DFT results

According to HSE06 hybrid DFT, Hg3Sn2Se2Te3 [R3m] has a calculated E_g of 0.00 eV. At the r2SCAN meta-GGA level, GdNi2B2C [I4/mmm] (remark: without LO-TO splitting) shows a highest optical phonon frequency at Γ of 1265 1/cm. According to HSE06 hybrid DFT, CaGa2Se2Te2 [Cccm] has a heat of formation of -0.96 eV atom⁻¹. At the DFT (PBEsol) level, InYSn2 [P4/mmm] shows a K_0 of 65 GPa. At the GFN1-xTB (tight binding) level, Si3Ge5 [Amm2] (remark: without LO-TO splitting) shows a highest optical phonon frequency at Γ of 403 1/cm. At the BEEF-vdW level, MgZr6Al [P4/mmm] shows a heat of formation of -0.14 eV atom⁻¹. At the DFT-LDA level, GaAl2N2Sb [P21] shows a V/N of 14.5 Å³ per atom. At the DFT (PBEsol) level, BeCN2 [I-4m2] shows an elastic stiffness constant C33 of 463.6 GPa, an elastic stiffness constant C44 of 7.79 GPa and a Poisson's ratio from the Hill-averaged bulk and shear moduli of 0.369. According to r2SCAN meta-GGA, TaW2VP4 [P-6m2] has a heat of formation of -0.70 eV atom⁻¹. According to optB88-vdW, Na2HfZr3N6 [Cm] (remark: doubtful: it includes the strain energy of another functional's geometry) has a heat of formation of -1.84 eV atom⁻¹. At the HSE06 hybrid DFT level, Ru3Mo3N4 [P4mm] shows a D(E) averaged from about 0.2 eV below to about 0.2 eV above E_F of 0.348 states/eV per atom, a spin polarization around the Fermi energy of -20.36 % and a max. atomic spin moment m_s of 0.804 μ_B. At the PET-OMat-S (machine-learned potential) level, SrMgAg2Si2 [P-3m1] shows a polycrystalline shear modulus in the Voigt-Reuss-Hill approximation of 26.14 GPa, a Young's modulus E in the Hill approximation of 68.32 GPa, an elastic stiffness constant C11 of 121.5 GPa, an elastic stiffness constant C12 of 52.05 GPa, an elastic stiffness constant C13 of 29.88 GPa and an elastic stiffness constant C33 of 81.75 GPa. According to r2SCAN meta-GGA, LaNiBN [P4/nmm] has a D(E) averaged from about 0.2 eV below to about 0.2 eV above E_F of 0.429 states/eV per atom, a polycrystalline shear modulus in the Voigt-Reuss-Hill approximation of 61.36 GPa, a Young's modulus E in the Hill approximation of 163.0 GPa, an elastic stiffness constant C11 of 240.5 GPa, an elastic stiffness constant C12 of 102.5 GPa and an elastic stiffness constant C13 of 138.1 GPa. At the HISS level, Li3VSe2Te2 [Cmm2] (remark: without LO-TO splitting) shows a highest optical phonon frequency at Γ of 434 1/cm. According to r2SCAN meta-GGA, MgAl2Te4 [I-4] has a harmonic mean of the directional hole effective masses of 0.437 m_0. At the DFT (PBEsol) level, ε-Bi2O3 [Pccn] ((100) plane strained biaxially by +3%) shows a ΔE vs. the undeformed cell of 8.364 meV atom⁻¹ and a mean in-plane stress (negative in compression) of 2.445 GPa. According to DFT (PBEsol), Ta2Zr2GeSi [P4mm] has a V/N of 17.5 Å³ per atom. At the optB88-vdW level, Td-WSe2 [Pmn21] shows a V/N of 21.9 Å³ per atom. Experimentally, WSe2 (P63/mmc) has a volume of 20.15 Å³/atom (diffraction). At the HSE03 level, SiSe2 [I-42d] (+3.6% biaxial strain in (001), no Poisson relaxation) shows a calculated lowest direct band-gap energy E_dir of 3.327 eV. According to DFT (PBEsol), Hf4CuGeN2 [P-6m2] has a K_0 of 177 GPa. At the optB88-vdW level, CsSrAs [P4/nmm] shows a V/N of 40.7 Å³ per atom. According to DFT (PBEsol), CaNi2As2 [I4/mmm] (cell parameters taken from CaRu2As2) has a ρλ along the c-axis of 11.38 10⁻¹⁶ Ω m². At the r2SCAN meta-GGA level, NaLiCdO2 [P3m1] shows a V/N of 12.4 Å³ per atom. At the TASK level, Li2SrPbBi2 [P-3m1] shows a calculated E_g of 0.79 eV.